According to PBE+U, Mg₃MnFeO₅ (Cm, #8) has a highest spin moment of any atom of 4.570 μ_B.
At the DFT (r2SCAN) level, Pb₂ZnV₂O₈ (Cmce, #64) shows a highest spin moment of any atom of 0.000 μ_B.
At the DFT (PBEsol) level, orthorhombic CrVO4 (Cmcm) shows a highest spin moment of any atom of 2.707 μ_B. In experiments on it, the ordered moment is 2.1 μB (powder, for Cr, 4.2 K, low-resolution neutron diffraction).
According to DFT (LDA), ordered MnSe₀.₂₅Te₀.₇₅ (Pmm2, #25) has a highest spin moment of any atom of 3.384 μ_B.
At the PBE+U level, NaNiZrO₄ (Imma, #74) shows a highest spin moment of any atom of 1.410 μ_B.
At the DFT (PBE) level, Bi₂CrIrO₆ (P4mm, #99) shows a highest spin moment of any atom of 2.221 μ_B.
According to DFT (PBEsol), EuIn2As2 (P63/mmc) (-1% uniaxial strain along [1-100]) has a highest spin moment of any atom of 6.765 μ_B, a strain energy per atom of 0.562 meV per atom and a stress along the uniaxial loading direction (positive for tension) of -0.668 GPa.
At the DFT (PBEsol) level, a 2D sheet of MnTiO₂Br₂ shows a highest spin moment of any atom of 3.910 μ_B.
According to DFT (r2SCAN), LiSrVO₄ (lithium strontium vanadate) (Cmcm, #63) has a highest spin moment of any atom of 0.000 μ_B.
At the BLYP level, Ca₂CdNiO₆ (P4/mmm, #123) (same cell size and shape as Ca₂CuNiO₆) (remark: doubtful) shows a highest spin moment of any atom of 0.215 μ_B.
According to DFT (r2SCAN), KNaNiF₄ (Fmm2, #42) (pressurized to 7.5 GPa) has a highest spin moment of any atom of 1.691 μ_B.
At the PBE+U level, GdRh₄C (P6/mmm, #191) shows a highest spin moment of any atom of 6.920 μ_B.